Calculated properties

CoB2O4F2 (space group Cm) by r2SCAN+rVV10 => maximum local moment m_max 1.71 Bohr magnetons, volume magnetization μ_0M 0.00 T, energy gain of the FM state over the most stable alternative spin configuration -5 meV per magnetic atom
Cs2AgF6 (space group Cmc2_1) by r²SCAN (remark: the magnetic order is undecided) => maximum local moment m_max 0.37 Bohr magnetons, volume magnetization μ_0M 0.07 T, energy gain of the FM state over the most stable alternative spin configuration 0.0 meV per magnetic atom
cubic perovskite BaFeO3 by r²SCAN => maximum local moment m_max 3.30 Bohr magnetons, volume magnetization μ_0M 0.76 T, abs(P(E_F)) 98 %; vs observed: saturation moment per atom = 0.7 μB (cubic perovskite, powder, in a saturating field, magnetisation)
BaCoIO6 (space group C2/m) by r2SCAN+U => maximum local moment m_max 2.95 Bohr magnetons, volume magnetization μ_0M 0.00 T, energy gain of the FM state over the most stable alternative spin configuration -10 meV per magnetic atom
NpCoSi2 (space group Cmcm) by GGA-PBE => maximum local moment m_max 3.27 Bohr magnetons, volume magnetization μ_0M 0.00 T, abs(P(E_F)) 0.0 %, energy gain of the FM state over the most stable alternative spin configuration -47 meV per magnetic atom
UPd2Ge2 (space group I4/mmm) by GGA-PBE => maximum local moment m_max 2.25 Bohr magnetons, volume magnetization μ_0M 0.00 T, abs(P(E_F)) 0.0 %, energy gain of the FM state over the most stable alternative spin configuration -24 meV per magnetic atom; vs observed: ordered moment = 2 μB (ThCr2Si2 type, for U)
CrMoO4 (space group Cmmm) by HSE => maximum local moment m_max 2.42 Bohr magnetons, volume magnetization μ_0M 0.00 T, energy gain of the FM state over the most stable alternative spin configuration -34 meV per magnetic atom
SrCrF4 (space group P4/mmm) by r2SCAN+U => maximum local moment m_max 2.98 Bohr magnetons, volume magnetization μ_0M 0.00 T, energy gain of the FM state over the most stable alternative spin configuration -27 meV per magnetic atom
Li5Fe4O8 (space group P1) by r²SCAN => maximum local moment m_max 3.53 Bohr magnetons, volume magnetization μ_0M 0.00 T, energy gain of the FM state over the most stable alternative spin configuration -225.9 meV per magnetic atom
copper(II) tetrachloroaluminate (CuAl2Cl8) (space group P2_1/c) by r2SCAN+rVV10 (remark: the magnetic order is undecided) => maximum local moment m_max 0.58 Bohr magnetons, volume magnetization μ_0M 0.04 T
CoFe4GaO8 (space group P2_1) by r2SCAN+U => maximum local moment m_max 3.98 Bohr magnetons, volume magnetization μ_0M 0.94 T, energy gain of the FM state over the most stable alternative spin configuration -125 meV per magnetic atom
RbOsO3 (space group P6_3/mmc) by r²SCAN => maximum local moment m_max 0.89 Bohr magnetons, volume magnetization μ_0M 0.00 T, energy gain of the FM state over the most stable alternative spin configuration -120 meV per magnetic atom
Ag3Fe2O5 (space group C2/m) by r2SCAN+U => maximum local moment m_max 3.99 Bohr magnetons, volume magnetization μ_0M 0.00 T, abs(P(E_F)) 26 %, energy gain of the FM state over the most stable alternative spin configuration -5 meV per magnetic atom
Ti2CrB6 (space group P6/mmm) by r²SCAN => maximum local moment m_max 2.02 Bohr magnetons, volume magnetization μ_0M 0.31 T, abs(P(E_F)) 55 %, energy gain of the FM state over the most stable alternative spin configuration 4 meV per magnetic atom
KFeThO4 (space group P4/nmm) by r2SCAN+U => maximum local moment m_max 3.62 Bohr magnetons, volume magnetization μ_0M 0.00 T, energy gain of the FM state over the most stable alternative spin configuration -104.1 meV per magnetic atom
CsCr2OF5 (space group I4_1md) by GGA-PBE => maximum local moment m_max 2.14 Bohr magnetons, volume magnetization μ_0M 0.00 T, energy gain of the FM state over the most stable alternative spin configuration -39 meV per magnetic atom
NaMn3Te4 (space group P63/mmc) by r²SCAN (remark: the magnetic order is undecided) => maximum local moment m_max 4.34 Bohr magnetons, volume magnetization μ_0M 0.00 T, abs(P(E_F)) 0.0 %, energy gain of the FM state over the most stable alternative spin configuration -18 meV per magnetic atom
LiCu3Fe4O12 (space group Im-3) by r²SCAN => maximum local moment m_max 2.89 Bohr magnetons, volume magnetization μ_0M 0.78 T, abs(P(E_F)) 20 %
Gd4CN2Se (space group R-3m) by r²SCAN (remark: the magnetic order is undecided) => maximum local moment m_max 6.95 Bohr magnetons, volume magnetization μ_0M 0.00 T, abs(P(E_F)) 0.0 %, energy gain of the FM state over the most stable alternative spin configuration -2.1 meV per magnetic atom
CrTe3 (space group R-3) by r2SCAN+rVV10 => maximum local moment m_max 3.00 Bohr magnetons, volume magnetization μ_0M 0.00 T, abs(P(E_F)) 0.0 %, energy gain of the FM state over the most stable alternative spin configuration -66 meV per magnetic atom
Zn2Mn3O5 (space group Cm) by r2SCAN+U => maximum local moment m_max 3.98 Bohr magnetons, volume magnetization μ_0M 0.00 T, energy gain of the FM state over the most stable alternative spin configuration -173 meV per magnetic atom
Mn4Ni7Cu2Ge3 (space group Cm) by r²SCAN => maximum local moment m_max 3.65 Bohr magnetons, volume magnetization μ_0M 1.10 T, abs(P(E_F)) 4 %, energy gain of the FM state over the most stable alternative spin configuration 31.6 meV per magnetic atom
KLaBiFeO6 (space group C2/m) by r2SCAN+U => maximum local moment m_max 3.89 Bohr magnetons, volume magnetization μ_0M 0.00 T, energy gain of the FM state over the most stable alternative spin configuration -87 meV per magnetic atom
MnFePt2Sb2 (space group P-4m2) by r²SCAN => maximum local moment m_max 4.26 Bohr magnetons, volume magnetization μ_0M 0.85 T, abs(P(E_F)) 31 %, energy gain of the FM state over the most stable alternative spin configuration 17 meV per magnetic atom
Eu2HIF2 (space group P-3m1) by r²SCAN => maximum local moment m_max 6.75 Bohr magnetons, volume magnetization μ_0M 1.36 T, energy gain of the FM state over the most stable alternative spin configuration 1 meV per magnetic atom
EuAsO4 (space group I41/amd) by r²SCAN (remark: the magnetic order is undecided) => maximum local moment m_max 5.93 Bohr magnetons, volume magnetization μ_0M 0.85 T, energy gain of the FM state over the most stable alternative spin configuration 1 meV per magnetic atom
Sc3Zr3N2S4 (space group P-6m2) by r²SCAN (remark: the magnetic order is undecided) => maximum local moment m_max 0.23 Bohr magnetons, volume magnetization μ_0M 0.00 T, abs(P(E_F)) 0.0 %
NaFeS2 (space group R-3m) by r2SCAN+rVV10 => maximum local moment m_max 3.78 Bohr magnetons, volume magnetization μ_0M 0.00 T, energy gain of the FM state over the most stable alternative spin configuration -96 meV per magnetic atom
LaMgSi (space group P4/nmm) by GGA-PBE => maximum local moment m_max 0.23 Bohr magnetons, volume magnetization μ_0M 0.10 T, abs(P(E_F)) 42 %, energy gain of the FM state over the most stable alternative spin configuration 10 meV per magnetic atom
Gd2CuSi (space group Fm-3m) by GGA-PBE => maximum local moment m_max 7.12 Bohr magnetons, volume magnetization μ_0M 1.97 T, abs(P(E_F)) 7 %, energy gain of the FM state over the most stable alternative spin configuration 27 meV per magnetic atom
perovskite YTiO3 (space group Pnma) by r2SCAN+rVV10 => maximum local moment m_max 0.64 Bohr magnetons, volume magnetization μ_0M 0.20 T, energy gain of the FM state over the most stable alternative spin configuration 10 meV per magnetic atom; vs observed: ordered moment = 0.753 μB (for Ti, the component along the 7.6 Å axis, at 2 K, by neutron diffraction, on a powder), net moment = 0.168 μB/atom (in a field of 7 T along the easy axis, at 5 K, by SQUID magnetometry, on a single crystal)
GaRuCl7 (space group P-1) by r2SCAN+rVV10 => maximum local moment m_max 1.13 Bohr magnetons, volume magnetization μ_0M 0.00 T, energy gain of the FM state over the most stable alternative spin configuration -3 meV per magnetic atom